Simulation summary

compound & space group & case & expt. & theory & remark & result \\
\hline
Ti5MoC4Si2 & P3m1 & neutral Si vacancy (next to 6 Ti), 48-atom cell & - & r²SCAN+SOC & - & density of states within about 0.4 eV of the Fermi energy 0.365 states/eV per atom \\
Y2Sb & I4/mmm & - & - & HSE06 hybrid DFT & doubtful: it includes the strain energy of another functional's geometry & formation energy -0.95 eV atom⁻¹ \\
LaRhGa4SiGe & P4mm & - & - & HSE06 hybrid DFT & - & speed of sound (longitudinal, polycrystalline) 4.610 km s⁻¹; transverse acoustic velocity v_T in polycrystalline form 2.331 km s⁻¹; Debye temperature from elastic constants 293.6 K \\
trigonal Nb10Si6C & #162 & neutral native niobium interstitial (Nb_i), supercell of 34 atoms & - & optB88-vdW & - & density of states within about 0.4 eV of the Fermi energy 0.498 states/eV per atom \\
monoclinic Mg3Hf2ZrN6 & #12 & - & - & PET-OMat-S (machine-learned potential) & - & K_0 177 GPa \\
rhombohedral MgYPd4Sn2 & #166 & - & - & r2SCAN meta-GGA & - & density of states within about 0.2 eV of the Fermi energy 0.394 states/eV per atom \\
antiperovskite Co3SnC & - & antimony-for-tin substitution (Sb_Sn), sublattice concentration 1/7 & - & PBEsol+DMFT & - & largest paramagnetic-state d-shell local moment at long times 0.323 μB; maximum instantaneous local moment of a d shell 1.430 μB \\
rhombohedral W3PN2 & #155 & - & - & GGA-PBEsol & - & crystallographic density D_x 14.38 g/cm³; nearest-neighbor distance averaged over all atoms 2.184 angstrom; cell parameter a 5.219 angstrom; cell length c 8.966 angstrom; average bond length from N to its 6 closest atoms 2.271 angstrom; average bond length from P to its 6 closest atoms 2.342 angstrom \\
trigonal MnFeSi & #156 & neutral silicon-site vacancy (V_Si) (next to 5 Fe and 3 Mn), 36 atoms per supercell, pure elements as reference & - & optPBE-vdW & not the ground state; doubtful: it includes the strain energy of another functional's geometry & defect formation energy 4.25 eV \\
hexagonal URhSn & #189 & - & ordered moment 2.1 μB (for U, by neutron scattering) & PBEsol+D3(BJ)-ATM & - & density of states within about 0.4 eV of the Fermi energy 1.935 states/eV per atom; spin polarization P close to the Fermi level 78.97 %; largest atomic spin magnetic moment 1.899 μB \\
Ta2NiGe & P21/m & (001) surface, 13.1 Å film & - & r²SCAN+rVV10 & - & workfunction 4.00 eV \\
triclinic Sr2Ni2Sb2N & #2 & - & - & HSE06 hybrid DFT & - & computed VBM–CBM gap 0.00 eV \\